{"compound": "NbTi3Si2Ge2", "space_group": "Pmmm", "system": "at 7.5 GPa", "method": "GGA-PBEsol", "cell length a [angstrom]": 3.552, "unit-cell edge length b [angstrom]": 4.355, "unit cell dimension c [angstrom]": 7.467, "density [g/cc]": 6.295, "avg. NN distance rNN [angstrom]": 2.567, "minimum first-shell distance around Ti [angstrom]": 2.542}
{"compound": "Au2PbP2", "space_group": "Cmcm", "system": "-0.75% biaxial strain in the (010) plane", "method": "r²SCAN", "electronic DOS in a window of about ±0.2 eV centered on the Fermi energy [states/eV per atom]": 0.321}
{"compound": "HfPtSi2", "space_group": "Pmn2_1, orthorhombic", "system": "-3.6% biaxial strain in the (001) plane", "method": "rev-vdW-DF2", "electronic DOS in a window of about ±0.2 eV centered on the Fermi energy [states/eV per atom]": 0.327}
{"compound": "InFePBr", "space_group": "P4mm", "method": "rev-vdW-DF2", "E_f [eV per atom]": -0.04}
{"compound": "MoReTe4", "space_group": "P-3m1", "method": "PBE+D3(BJ)", "cell length a [angstrom]": 3.528, "unit cell dimension c [angstrom]": 26.76, "density [g/cc]": 9.124, "avg. NN distance rNN [angstrom]": 2.699}
{"compound": "HgZnS2", "space_group": "P3m1, trigonal", "method": "TASK", "electron band mass [m_e]": 0.17}
{"compound": "FeNi5", "space_group": "P-3m1", "method": "WC", "remark": "doubtful: it includes the strain energy of another functional's geometry", "E_f [eV per atom]": 0.00}
{"compound": "AuCuAl4", "space_group": "I422", "system": "-1% uniaxial strain along [001]", "method": "GGA-PBEsol", "⟨ε⊥⟩ [%]": 0.238}
{"compound": "Mg5ZnSe6", "space_group": "P4/mmm, tetragonal", "method": "GGA-PBEsol", "electron band mass [m_e]": 0.31}
{"compound": "Zr4S3Se5", "space_group": "P3m1, trigonal", "system": "on the lattice of Pt4S3Se5", "method": "rev-vdW-DF2", "avg. NN distance rNN [angstrom]": 2.554, "average Zr-site bond length (6 nearest neighbors) [angstrom]": 2.572}
{"compound": "Ga4P3As", "space_group": "I-42m, tetragonal", "method": "LDA", "single-crystal elastic constant C13 [GPa]": 60.47, "single-crystal elastic constant C33 [GPa]": 135.9, "single-crystal elastic constant C44 [GPa]": 67.97, "VRH Poisson's ratio": 0.241, "empirically estimated Vickers hardness [GPa]": 8.113, "polycrystalline longitudinal sound velocity [km s⁻¹]": 5.868}
{"compound": "Sn2Ge2Se5S3", "system": "sheet", "method": "GLLB-SC", "directionally averaged hole effective mass (harmonic mean) [m_e]": 0.386}
{"compound": "alpha-quartz GeO2", "system": "at 1.5 GPa", "method": "AM05", "computed energy band gap [eV]": 3.42, "measured": "GeO2 (hexagonal, quartz type, P3121) at ambient pressure: band gap 6.6 eV"}
{"compound": "Nb2O5", "space_group": "Cmmm, orthorhombic", "method": "GGA-PBEsol", "average volume per atom [Å³ per atom]": 13.6, "measured": "Nb2O5 (C2/c): volume 11.91 Å³/atom (diffraction)"}
{"compound": "MoO3", "system": "sheet, +0.75% biaxial strain in its plane", "method": "HSE06@PBE", "computed energy band gap [eV]": 3.37}
{"compound": "LiInSn2O6", "space_group": "Pmm2, orthorhombic", "method": "PBE0@PBE", "computed Eg (direct) [eV]": 3.187}
{"compound": "ScYGaN3", "space_group": "P3m1", "method": "PET-OMAD-S (machine-learned potential)", "bulk modulus B0 [GPa]": 187}
{"compound": "GeSiO4", "space_group": "C2, monoclinic", "method": "HSE06", "computed energy band gap [eV]": 5.81}
{"compound": "MgZnHF3", "space_group": "Cmcm, orthorhombic", "method": "HSE03", "computed Eg (direct) [eV]": 6.983}
{"compound": "Sn4S5Se3", "system": "sheet, +4.8% biaxial strain in its plane", "method": "PBEsol+D3", "computed energy band gap [eV]": 1.12}
{"compound": "Pd2Pt3", "space_group": "R-3m, rhombohedral", "method": "MACE-MPA-0 (machine-learned potential)", "Hill-averaged shear modulus GH [GPa]": 58.24, "Young's modulus (Voigt–Reuss–Hill average) [GPa]": 160.1, "single-crystal elastic constant C11 [GPa]": 323.9, "single-crystal elastic constant C12 [GPa]": 175.8, "single-crystal elastic constant C13 [GPa]": 153.3, "single-crystal elastic constant C33 [GPa]": 308.4}
{"compound": "CdZn3", "space_group": "Pmm2, orthorhombic", "method": "GGA-PBEsol", "remark": "doubtful: it relaxed to a cell whose proportions differ from the given one's by over 8%", "average volume per atom [Å³ per atom]": 15.3}
{"compound": "Si3C2", "space_group": "Imm2, orthorhombic", "system": "at 5 GPa", "method": "GGA-PBE", "maximum distance from Si to its first-shell neighbors [angstrom]": 2.845, "volume strain εV [%]": -4.485}
{"compound": "Y2ScInN4", "space_group": "C2/m, monoclinic", "system": "+2% biaxial strain in the (100) plane", "method": "GGA-PBE", "maximum distance from N to its first-shell neighbors [angstrom]": 2.466, "strain perpendicular to the (100) plane [%]": -1.006}
{"compound": "gamma-CuI", "space_group": "F-43m", "method": "HSE06", "computed Eg (direct) [eV]": 2.642, "measured": "band gap 3.06 eV (sphalerite, 298 K)"}
{"compound": "HfGeSi4N8", "space_group": "F-43m, cubic", "method": "GGA-PBEsol", "static dielectric constant ε0": 14.2}
{"compound": "YTaO4", "space_group": "P-4m2", "method": "HSE06@PBE", "computed energy band gap [eV]": 4.38, "measured": "YTaO4 (P2/c): optical gap 5.1 eV (at an unstated temperature, from absorption and luminescence, on a powder)"}
{"compound": "Hf3S4Se2", "system": "sheet", "method": "HSE06@PBE", "electron affinity (EA) [eV]": 4.68}
{"compound": "In2Ga4Se3S3", "system": "sheet", "method": "HSE06@PBE", "computed energy band gap [eV]": 2.82}
{"compound": "face-centered cubic Ac", "method": "r²SCAN", "VRH Poisson's ratio": 0.286, "polycrystalline longitudinal sound velocity [km s⁻¹]": 2.141, "speed of sound (shear waves, polycrystal) [km s⁻¹]": 1.172, "elastic Debye temperature θD [K]": 108.5}
{"compound": "PbSrHfSnO6", "space_group": "Pmmm, orthorhombic", "system": "at 12 GPa", "method": "vdW-DF-cx", "electron band mass [m_e]": 0.50}
{"compound": "NbCr2Si6", "space_group": "C222", "system": "+2% biaxial strain in the (001) plane, other dimensions held", "method": "GGA-PBE", "avg. NN distance rNN [angstrom]": 2.498, "minimum first-shell distance around Cr [angstrom]": 2.466, "maximum distance from Cr to its first-shell neighbors [angstrom]": 2.734}